Calculated properties

Crystal  Space group  Case  Functional  Remark  Result  expt.
Fe3Ge  Pm-3m  +0.8% biaxial strain in the (001) plane  BLYP  -  N(E) within ~0.2 eV of E_F 0.861 states/eV per atom; ⟨v_F⟩ 2.481 10⁵ m/s; spin polarization around the Fermi energy -40.48 %; highest spin moment of any atom 2.249 μ_B; strain-induced change in total energy 0.690 meV per atom; average in-plane stress (tensile positive) 1.031 GPa  unstrained Fe3Ge (Pm-3m): ordered moment = 2.2 μB (for Fe, magnetization and Mossbauer spectroscopy)
Ti3TaN  Pm-3m  -  DFT-HSE06  -  calculated electronic band gap 0.00 eV  -
Ni2GaSi  P63/mmc  -  DFT-HSE06  doubtful: it includes the strain energy of another functional's geometry  enthalpy of formation -0.37 eV/atom  -
germanium dioxide  C2/m  -  r2SCAN0  -  cell volume per atom 9.5 Å3/atom  GeO2 (P42/mnm): volume = 9.21 Å³/atom (diffraction)
IO2F  Cc  +2% biaxial strain in the (010) plane  r2SCAN+D3(BJ)  doubtful: it relaxed to a cell whose proportions differ from the given one's by over 8%; without LO-TO splitting  highest optical phonon frequency at Γ 892 cm^-1  -
ZrZn5  Cmmm  -  DFT-PBEsol  -  N(E) within ~0.2 eV of E_F 0.373 states/eV per atom; G_H 54.18 GPa; polycrystalline Young's modulus (Hill) 138.4 GPa; isotropic Poisson ratio (VRH) 0.278; speed of sound (longitudinal, polycrystalline) 4.828 km s⁻¹; v_t (polycrystal) 2.679 km s⁻¹  -
ThSe2Cl2  C2/m  -  r2SCAN+D3(BJ)  -  calculated electronic band gap 1.34 eV  -
Sc2In2YN5  R3m  -  DFT (LDA)  -  cell volume per atom 12.1 Å3/atom  -
zincblende cadmium sulfide  F-43m  -  DFT-r2SCAN  -  calculated electronic band gap 1.53 eV  band gap = 2.42 eV (sphalerite, 298 K)
YPt2Li  I4/mmm  -  BEEF-vdW  -  cell volume per atom 18.3 Å3/atom  -
ScLiSe2  P-3m1  -  vdW-DF3-opt2  -  enthalpy of formation -1.65 eV/atom  -
CuAl4Si  R-3m  on the lattice of PtAl4Si  HSE03  -  calculated electronic band gap 0.00 eV  -
Pt2CoAl3  P4/mmm  -  DFT-r2SCAN  -  lattice constant a 2.831 Å; unit-cell parameter c 9.981 Å; theoretical density 11.00 g/cc; average nearest-neighbor distance 2.567 Å; minimum first-shell coordination distance d_min of Co 2.462 Å; longest Co–X distance (X = first-shell neighbor) 2.462 Å  -
hexagonal Sc3In  P63/mmc  -  DFT-r2SCAN  -  cell volume per atom 23.2 Å3/atom  volume = 23.13 Å³/atom (diffraction)
Fe4Pd5  I4/mmm  -  EAM (force field)  -  lowest zone-centre optic mode frequency (negative when imaginary) 90.60 cm^-1  -
Ga5AlN6  P3m1  -  DFT-r2SCAN  without LO-TO splitting  highest optical phonon frequency at Γ 796 cm^-1  -
Ba2OsBiO6  R-3  at 6 GPa  vdW-DF2  not the ground state  net magnetic moment μ 0.30 μ_B/atom  -
Hf2ZrTiN4  P3m1  -  DFT-HSE06  doubtful: it includes the strain energy of another functional's geometry  enthalpy of formation -1.72 eV/atom  -
Hf2SnPtS8  P3m1  -  r2SCAN+rVV10  -  theoretical density 5.934 g/cc; average nearest-neighbor distance 2.510 Å; lattice constant a 3.613 Å; unit-cell parameter c 22.95 Å; average nearest-neighbor distance at the 6-coordinate Hf site 2.538 Å  -
HfNbN2  Pmmn  -  OFR2  doubtful: it includes the strain energy of another functional's geometry  enthalpy of formation -1.62 eV/atom  -
InSeS  P21/c  -  PBEsol+D3(BJ)  -  enthalpy of formation -0.43 eV/atom  -
K3YV2O8  P-3m1  -  DFT (LDA)  -  calculated minimum direct band gap 3.543 eV  -
zinc aluminate  Cmcm  -  MACE-MPA-0 (machine-learned potential)  -  enthalpy of formation -2.60 eV/atom  ZnAl2O4 (cubic, Fd-3m): formation enthalpy = -2067 kJ/mol
KNaTl2Si2  P4mm  -  DFT-HSE06  doubtful  N(E) within ~0.2 eV of E_F 0.138 states/eV per atom  -